## ordered Ta0.5Nb0.5O2 [Cmmm]
MACE-MPA-0 (machine-learned potential) results
shear modulus (Hill average): 69.29 GPa
Young's modulus (Hill average): 188.7 GPa

## MnCo2 [P-3m1], +1% uniaxial strain along [1-100]
MEAM (force field) results
energy relative to the unstrained cell: 0.689 meV/atom
uniaxial stress, positive in tension: 1.940 GPa

## ordered SnS1.5Se0.5 [P3m1]
r2SCAN+rVV10 results
calculated band gap: 0.9 eV

## BaCaZr2O6 [Pmm2]
MACE-MPA-0 (machine-learned potential) results
energy of formation: -3.3 eV per atom

## TaRuBa2O6 [P4/mmm]
DFT-PBEsol results
energy of formation: -2.5 eV per atom

## ordered ScGa0.5Al0.5O3 [P-6m2], -1% biaxial strain in the (0001) plane
DFT (LDA) results
hole mass (harmonic mean over directions): 1.146 m_e
energy relative to the unstrained cell: 2.543 meV/atom
mean in-plane stress, positive in tension: -3.724 GPa

## high quartz (silica)
DFT-PBEsol results
mean electron mass: 0.53 electron masses
experiment: SiO2 (amorphous): electron mass = 0.5 m_e (film, tunnelling effective mass, thermally grown thin oxide, Fowler-Nordheim tunnelling)

## ordered CdSe0.5Te0.5 [Cm], +1% biaxial strain in the (001) plane
DFT-PBEsol results
hole mass (harmonic mean over directions): 0.128 m_e
energy relative to the unstrained cell: 1.232 meV/atom
mean in-plane stress, positive in tension: 0.754 GPa

## alpha-germanium telluride [R3m]
DFT (LDA) results
elastic constant C33: 62.55 GPa
elastic constant C44: 44.64 GPa
Poisson's ratio (Hill average): 0.201
longitudinal speed of sound in a polycrystal: 3.831 km/s
transverse speed of sound in a polycrystal: 2.345 km/s
elastic Debye temperature: 261.2 K
experiment: Poisson's ratio = 0.25 (rhombohedral, ceramic, 300 K, derived from ultrasonic sound velocities), longitudinal speed of sound = 3.437 km/s, transverse speed of sound = 1.74 km/s (polycrystal, 300 K, resonant ultrasound), Debye temperature = 205 K (trigonal, distorted NaCl, calorimetric, three-dimensional Debye fit, 50 K to room temperature)

## anatase-type tin dioxide, +2.4% biaxial strain in the (001) plane
DFT-PBEsol results
volume: 14 Å³ per atom
experiment: unstrained SnO2 (P42/mnm): volume = 11.91 Å³/atom (diffraction)

## NiPdTe4 [P2/m], +2.25% shear strain between [010] and [100]
DFT-PBE results
density of states within about 0.2 eV of the Fermi level: 0.484 states/eV per atom

## Pd7Se2 [P21/c]
PET-OMat-S (machine-learned potential) results
volume: 16 Å³ per atom
experiment: volume = 15.45 Å³/atom (diffraction)